Calculations on tetragonal indium antimonate (space group I4<sub>1</sub>md, No. 109) (temperature: 300, bands: hse06, carriers: holes, doping: 19) with r2SCAN's bands fitted to HSE06's (with spin-orbit coupling) yield a band gap of the bands used, in HSE06 with spin-orbit coupling of 2.32 eV.
Calculations on orthorhombic ThRu<sub>2</sub>SiC (space group Cmcm, No. 63) with DFT (r2SCAN) yield a share of sunlight that a flat surface absorbs of 47 %, a plasmonic quality −ε1/ε2 at 800 nm of 0.00, a reflectance at 800 nm of 51 %, a transmittance of daylight through a film 10 nm thick of 23 % and a contrast of the reflectance between polarisations at 800 nm of 14 points.
With DFT (r2SCAN), we obtain for tetragonal strontium hydride bromide (space group P4/nmm, No. 129) a volume of 21.8 Å³ per atom. When it is measured, the volume is 21.99 Å³/atom (diffraction).
Calculations on orthorhombic lithium orthothiosilicate (space group Pnma, No. 62) with r2SCAN with independent particles and HSE06's gap, at long wavelengths yield a long-wave birefringence by independent particles of 0.037 and a long-wave refractive index by independent particles of 2.01.
With r2SCAN+rVV10, we obtain for orthorhombic LiZr<sub>2</sub>Ni<sub>3</sub>Bi<sub>3</sub> (space group Imm2, No. 44) a density of 9.39 g/cm³ and a cohesive energy of 4.50 eV/atom.
With DFT (r2SCAN), we obtain for hexagonal SrNi<sub>2</sub>Ge (space group P6<sub>3</sub>/mmc, No. 194) a resistivity at 300 K of a square wire 8 nm wide in r2SCAN of 13.7 μΩ cm.
Calculations on K2CoCuH6 (space group I4/mmm) with DFT (r2SCAN) yield a net magnetic moment of 0.00 μB per atom.
Calculations on monoclinic RbCrCl<sub>3</sub> (space group C2/m, No. 12) with r2SCAN+rVV10 yield a volume of 25.6 Å³ per atom.
Calculations on tetragonal MgIn<sub>2</sub> (space group I4<sub>1</sub>/amd, No. 141) with r2SCAN, from the optical spectrum yield a plasma energy of the free electrons of 7.52 eV.
Calculations on rhombohedral Th<sub>2</sub>SiP (space group R-3m, No. 166) with DFT (r2SCAN) yield a density of 8.16 g/cm³, an energy above competing phases of 5 meV/atom, a cohesive energy of 6.21 eV/atom and a states at Fermi level of 0.43 per eV per atom.
Calculations on tetragonal Rh<sub>2</sub>FeIn (space group P4/mmm, No. 123) with DFT (r2SCAN) yield a formation energy of -0.37 eV per atom.
Calculations on orthorhombic KBaInBr<sub>4</sub> (space group Pnma, No. 62) with r2SCAN+rVV10 yield a net magnetic moment of 0.00 μB per atom.
Calculations on trigonal Zr<sub>2</sub>NH (space group P3m1, No. 156) with DFT (PBEsol) yield a density of 6.68 g/cm³ and a states at Fermi level of 0.21 per eV per atom.
Calculations on orthorhombic potassium arsenite (space group Ama2, No. 40) with hybrid DFT (HSE06) (remark: without LO-TO splitting) yield a highest zone-center phonon frequency of 830 cm⁻¹.
With r2SCAN+rVV10, we obtain for wurtzite-stannite copper cadmium germanium sulfide a static dielectric constant of 10.1.
Calculations on antiperovskite Mn3RhN (space group Pm-3m) with DFT (r2SCAN) yield a root-mean-square Fermi velocity of 3.48 10⁵ m/s.
With DFT (r2SCAN), we obtain for tetragonal TlLaMo<sub>2</sub>O<sub>8</sub> (space group P4/nnc, No. 126) a formation energy of -2.45 eV per atom.
Calculations on hexagonal HfTaB<sub>4</sub> (space group P6/mmm, No. 191) (wavelength: 633, thickness: 10) with r2SCAN, from the optical spectrum yield a plasma energy of the free electrons of 7.43 eV.
With DFT (r2SCAN), we obtain for ilmenite NaBiO3 (space group R-3) a Fröhlich coupling α of the electrons of 1.45, a binding of the electrons' large polaron of 83.4 meV, a mean energy of the longitudinal polar phonons of 57 meV, an electronic permittivity behind the polarons of 4.01 and a static permittivity behind the polarons of 9.6.
With r2SCAN+rVV10, we obtain for trigonal mercury(II) iodate (space group P-3, No. 147) a density of 7.32 g/cm³, an energy above competing phases of 51 meV/atom and a cohesive energy of 2.65 eV/atom.
Calculations on KSn2SbTe (space group R3m) with r2SCAN+rVV10 yield a calculated least direct gap of 0.54 eV.
With DFT (r2SCAN), we obtain for orthorhombic YScS<sub>3</sub> (space group Pnma, No. 62) a formation energy of -2.30 eV per atom.
Calculations on Li2Si6O13 (space group Cc) with r2SCAN+rVV10 yield a net magnetic moment of 0.00 μB per atom.
Calculations on orthorhombic K<sub>2</sub>NbO<sub>3</sub>Cl (space group Aem2, No. 39) with r2SCAN+rVV10 yield a volume of 16.9 Å³ per atom.